Simulation summary

With r2SCAN+D3(BJ), we obtain for Ge2PbC3 in P3m1 a N(E) within ~0.2 eV of EF of 0.167 states/eV per atom. Calculations on B2 MgSc with r2SCAN+rVV10 yield a N(E) within ~0.2 eV of EF of 1.055 states/eV per atom and an avg. Fermi velocity vF of 3.639 10⁵ m/s. With GGA-PBEsol, we obtain for AlMoN₂ in No. 164 a N(E) within ~0.2 eV of EF of 0.280 states/eV per atom and an avg. Fermi velocity vF of 6.473 10⁵ m/s. Calculations on Pt2GeSi in Pmn21 (-3% biaxial strain in the (001) plane) with GGA-PBE yield a N(E) within ~0.2 eV of EF of 0.256 states/eV per atom, a strain energy Es of 22.29 meV/atom and a mean biaxial stress (tension positive) of -7.402 GPa. With GGA-PBEsol, we obtain for rock salt vanadium monocarbide in No. 225 (+1% isotropic strain within the (001) plane) a N(E) within ~0.2 eV of EF of 0.556 states/eV per atom, an avg. Fermi velocity vF of 4.736 10⁵ m/s, a strain energy Es of 3.972 meV/atom and a mean biaxial stress (tension positive) of 7.397 GPa. Calculations on SbFeNAs in No. 160 with PBE+D3(BJ) (remark: doubtful) yield a N(E) within ~0.2 eV of EF of 0.575 states/eV per atom and an avg. Fermi velocity vF of 5.882 10⁵ m/s. Calculations on HfSe₂ (hafnium diselenide) in No. 164 (in the unit cell of HfS₂) with LDA (VWN) yield a N(E) within ~0.2 eV of EF of 0.143 states/eV per atom. With optB88-vdW, we obtain for L12 Ag₃In a N(E) within ~0.2 eV of EF of 0.307 states/eV per atom, an avg. Fermi velocity vF of 12.30 10⁵ m/s, a G_VRH of 19.14 GPa, a Young's modulus E in the Hill approximation of 53.34 GPa, a C11 of 93.64 GPa and a C12 of 78.41 GPa. Measurements on Ag3In (alloy, P63/mmc) find a Young's modulus of 82.3 GPa (303 K, nanoindentation).